First-principles data

* YScSi2O7 (space group C2): DFT-PBEsol theoretical bandgap 4.72 eV
* SnPb5S6 (space group P-31m): DFT-HSE06 theoretical bandgap 0.00 eV
* SrSn3O4 (space group P-62c), lattice parameters set to BaSn3O4 values: AK13 theoretical bandgap 2.88 eV
* HfPd (space group P4/nmm): HISS theoretical bandgap 0.00 eV
* chalcopyrite BeSiN2: LMBJ theoretical bandgap 5.17 eV
* LaHf2Al4 (space group I4/mmm): DFT-HSE06 theoretical bandgap 0.00 eV
* elpasolite Cs2KGaF6: BLYP theoretical bandgap 6.27 eV
* Ni2Co3 (space group R-3m): DFT (LDA) theoretical bandgap 0.00 eV
* CdZn2Te3 (space group Cc), -1.5% biaxial strain parallel to (001): DD-RSH-CAM theoretical bandgap 2.31 eV
* LiMgZn3Al (space group R3m): DFT-HSE06 theoretical bandgap 0.00 eV
* ordered ZnSiP0.5As1.5 (space group C2), +3% biaxial strain parallel to (001): GW (G0W0 from r²SCAN) theoretical bandgap 1.58 eV
* WZrTi2N4 (space group Pmm2): SCAN theoretical bandgap 0.00 eV
* Ga2Al2As3Sb (space group Cmm2), +3% uniaxial strain along [010], other dimensions held: DFT-HSE06 theoretical bandgap 0.93 eV
* ordered Zr0.5Ti0.5TaMo3 (space group Amm2): DFT-HSE06 theoretical bandgap 0.00 eV
* Lu5TlWO12 (space group P1): r²SCAN+D3(BJ) theoretical bandgap 2.79 eV
* SnO (space group Pmn21), (001) biaxial strain, ε_∥ = +2%, ε_⊥ = 0: DFT-r2SCAN theoretical bandgap 1.83 eV [observed: unstrained SnO (P4/nmm): band gap = 0.7 eV (indirect, approximate)]
* ordered MoGe0.5Si1.5 (space group Pmm2), lattice parameters set to Ti2GeSi3 values: DFT-PBEsol theoretical bandgap 0.00 eV
* BaAgSn3 (space group I4mm): AM05 theoretical bandgap 0.00 eV
* AlPS2Se2 (space group P1): GW (G0W0 from HSE06) theoretical bandgap 3.55 eV
* MgO2 (space group Pa-3): DD-r²SCANH theoretical bandgap 8.45 eV [observed: MgO2 (Pa-3): optical gap = 4.41 eV (nanostructure, UV-Vis absorption)]
* Cs2NaAsBr6 (space group Fm-3m): DFT (LDA) theoretical bandgap 2.29 eV
* rocksalt TaC (space group Fm-3m), +4.5% uniaxial deformation along [110], cell otherwise fixed: HSEsol theoretical bandgap 0.00 eV
* TaCo2Al (space group Fm-3m), (001) biaxial strain, ε_∥ = -2.25%, ε_⊥ = 0: M06-SX theoretical bandgap 0.00 eV
* CsLiHfF6 (space group P312): DFT-PBEsol theoretical bandgap 7.17 eV